Simulation summary

Q: What does HSE give for hexagonal CdS?
A: The calculated lowest direct bandgap is 2.23 eV and the calculated band gap with SOC is 2.21 eV.
Experimentally, it has a band gap of 2.42 eV (hexagonal).

Q: What does HSE give for NaSr2CuTi2Ta2O12 (P42/n)?
A: The calculated lowest direct bandgap is 1.23 eV and the calculated band gap with SOC is 1.20 eV.

Task: estimate the HSE result for Cd3Te2Se (Cc).
Answer: calculated lowest direct bandgap 1.46 eV and calculated band gap with SOC 1.22 eV

Task: estimate the HSE result for InSeS (P21/c).
Answer: calculated lowest direct bandgap 2.41 eV and calculated band gap with SOC 2.08 eV

Q: What does HSE give for hexagonal WO3 (P6/mmm)?
A: The calculated lowest direct bandgap is 2.52 eV.
Experiment gives WO3 (P21/c) a smallest direct gap of 3.5 eV (direct optical gap, photoelectrochemical).

Task: estimate the HSE result for pyrochlore Y2Hf2O7.
Answer: calculated lowest direct bandgap 4.80 eV and calculated band gap with SOC 4.72 eV

Q: What does HSE give for HgCd2ZnS4 (Pmn21)?
A: The calculated lowest direct bandgap is 1.90 eV and the calculated band gap with SOC is 1.89 eV.

Task: estimate the HSE result for TlSrInO4 (P21/m).
Answer: calculated lowest direct bandgap 2.13 eV

Task: estimate the r²SCAN result for Be2TeSe (I-42d).
Answer: calculated lowest direct bandgap 2.62 eV

Task: estimate the HSE result for RuC3O3Br2 (C2/m).
Answer: calculated lowest direct bandgap 3.50 eV and calculated band gap with SOC 3.38 eV

Q: What does HSE give for K2La2ZrO6 (Cmcm)?
A: The calculated lowest direct bandgap is 5.17 eV and the calculated band gap with SOC is 5.16 eV.

Task: estimate the r²SCAN result for BeZn2P2 (P42/nmc).
Answer: calculated lowest direct bandgap 0.80 eV

Task: estimate the HSE result for TlPbBiMg3In2O12 (R3).
Answer: calculated lowest direct bandgap 2.12 eV and calculated band gap with SOC 2.09 eV

Task: estimate the HSE result for coesite (SiO2).
Answer: calculated lowest direct bandgap 7.90 eV
In the lab, SiO2 (P42/mnm) shows an optical gap of 8.75 eV (single crystal, 290 K, optical absorption threshold).

Q: What does HSE give for Tl3Cd8In2Te5F11 (P-4m2)?
A: The calculated lowest direct bandgap is 1.65 eV and the calculated band gap with SOC is 1.42 eV.

Task: estimate the HSE result for CuBeAlSi2S7 (P31).
Answer: calculated lowest direct bandgap 2.93 eV

Q: What does HSE give for Sr3Cu2Al2O5S2 (I4/mmm)?
A: The calculated lowest direct bandgap is 3.00 eV and the calculated band gap with SOC is 2.99 eV.

Q: What does HSE give for Ca(BF4)2 (P4/nnc)?
A: The calculated lowest direct bandgap is 10.52 eV.

Task: estimate the r²SCAN result for Zn2SiO4 (I-42m).
Answer: calculated lowest direct bandgap 3.82 eV
In experiments on Zn2SiO4 (willemite, R-3), the band gap is 5.4 eV.

Task: estimate the HSE result for BaSrO2 (R-3m).
Answer: calculated lowest direct bandgap 4.00 eV and calculated band gap with SOC 3.94 eV

Task: estimate the HSE result for Ba3TiO5 (I4/mcm).
Answer: calculated lowest direct bandgap 4.17 eV and calculated band gap with SOC 4.14 eV

Q: What does HSE give for Mg3Al2SnTe8 (P-4)?
A: The calculated lowest direct bandgap is 1.35 eV and the calculated band gap with SOC is 1.09 eV.

Q: What does HSE give for V2SiO4 (Imma)?
A: The calculated lowest direct bandgap is 3.08 eV.

Q: What does HSE give for LaBN2 (P-1)?
A: The calculated lowest direct bandgap is 3.41 eV and the calculated band gap with SOC is 3.24 eV.

Q: What does HSE give for In3ClF2 (P4/nmm)?
A: The calculated lowest direct bandgap is 2.07 eV and the calculated band gap with SOC is 0.94 eV.

Task: estimate the r²SCAN result for delafossite CuGaO2 (R-3m).
Answer: calculated lowest direct bandgap 2.20 eV
Experimentally, CuGaO2 (Pna21) has a band gap of 1.47 eV (powder, diffuse reflectance absorption edge).

Task: estimate the HSE result for Rb3LiGe9 (P4).
Answer: calculated lowest direct bandgap 1.60 eV

Q: What does r²SCAN give for normal spinel Mg2SnO4?
A: The calculated lowest direct bandgap is 2.73 eV.

Q: What does r²SCAN give for GaP?
A: The calculated lowest direct bandgap is 2.36 eV.
In experiments on it, the smallest direct gap is 2.78 eV (zincblende, 300 K).

Q: What does HSE give for SrHfO3 (Pnma)?
A: The calculated lowest direct bandgap is 5.85 eV and the calculated band gap with SOC is 5.75 eV.
In the lab, SrHfO3 (Pnma) shows a band gap of 6.1 eV (film, spectroscopic ellipsometry).

Q: What does HSE give for Mg2Zn2InNS4 (Pca21)?
A: The calculated lowest direct bandgap is 1.63 eV and the calculated band gap with SOC is 1.60 eV.

Q: What does HSE give for BaZnO2 (P3121)?
A: The calculated lowest direct bandgap is 3.96 eV.